Computed values

We ran r2SCAN+rVV10 on TaMoCo₄ (F-43m, no. 216) (constrained to the HfMoCo₄ lattice) and found that its calculated E_gap is 0.00 eV.
We ran PBEsol on SrMgPtGe2 (I-4m2) (+1.5% biaxial strain in the (001) plane) and found that its density of states within about 0.2 eV of the Fermi energy is 0.356 states/eV per atom, its ΔE vs. the undeformed cell is 3.574 meV per atom and its average in-plane stress (tensile positive) is 1.745 GPa.
We ran DD-r2SCANH on Na₃InI₂Cl₄ (P-1, no. 2) and found that its calculated lowest direct bandgap is 4.704 eV.
We ran r2SCAN on 27R-silicon carbide (under biaxial strain of +1.6% in the (0001) plane) and found that its total (electronic + ionic) dielectric constant is 10.1. Experiment gives unstrained SiC (cubic) a static permittivity of 9.72 (298 K, from infrared).
We ran r2SCAN on Na₂Bi₂O₂SSe (P4mm, no. 99) and found that its hole eff. mass (directional harmonic avg.) is 0.759 m_0.
When RbCd₄P₂As (R-3m, no. 166) ((0001) plane strained biaxially by +1.5%, remaining dimensions unchanged) is calculated with HSE06, the calculated E_gap is 0.46 eV.
When Ti₃Pd₅ (P4/mmm, no. 123) (under biaxial strain of +1.5% in the (001) plane) is calculated with PBEsol+DMFT, the largest long-lived d-shell local moment in the paramagnetic state is 0.186 μ_B, the maximum instantaneous local moment of a d shell is 1.609 μ_B and the quasiparticle mass enhancement factor m*/mb is 1.186.
We ran r2SCAN on RuGe₂ (I4/mcm, no. 140) and found that its volume is 15.5 Å³ per atom.
When antiperovskite La₃InO (Pm-3m, no. 221) (at 0.5 gigapascals) is calculated with r2SCAN, the density of states within about 0.2 eV of the Fermi energy is 0.583 states/eV per atom.
When Cu₂GeSTeSe (P2₁, no. 4) is calculated with r2SCAN (remark: without LO-TO splitting), the highest phonon wavenumber at q = 0 (without LO–TO splitting) is 309 cm-1.
When CdZn2Se2Te (Cmc21) is calculated with PBEsol (remark: doubtful), the mean electronic dielectric constant ε∞ is 7.984, the κl,avg (300 K) is 5.371 W/m·K, the average κL at 300 K (isotopically pure) is 5.468 W/m·K and the static refractive index n(0) averaged over directions is 2.826.
We ran HSE06+D3 on Ar (Pm-3n) (at 1.5 GPa) and found that its calculated E_gap is 10.17 eV. Experiment gives Ar (Fm-3m) at ambient pressure a band gap of 14.2 eV (exciton series limit in absorption and reflection).
When Cd₂Hg₂Se₃S (C2, no. 5) is calculated with PBEsol, the polycrystalline shear wave velocity is 1.499 km/s and the elastic Debye temperature θD is 166.6 K.
We ran SevenNet-l3i5 (machine-learned potential) on MgMoRh₂ (Cmmm, no. 65) and found that its maximum zone-centre vibrational frequency of the computational cell is 303.8 cm-1.
We ran r2SCAN on SrCo₂Al₃ (P6/mmm, no. 191) and found that its crystal density is 4.714 g/cm3, its average nearest-neighbor distance is 2.594 Å, its unit-cell parameter a is 5.580 Å, its unit-cell edge length c is 3.741 Å and its mean distance d_avg of the 6 nearest atoms from the Co site is 2.469 Å.
When KIF2 (P63/mmc) (-1.5% biaxial strain in the (10-10) plane) is calculated with LDA+SOC, the ΔE vs. the undeformed cell is 1.200 meV per atom and the average in-plane stress (tensile positive) is -0.562 GPa.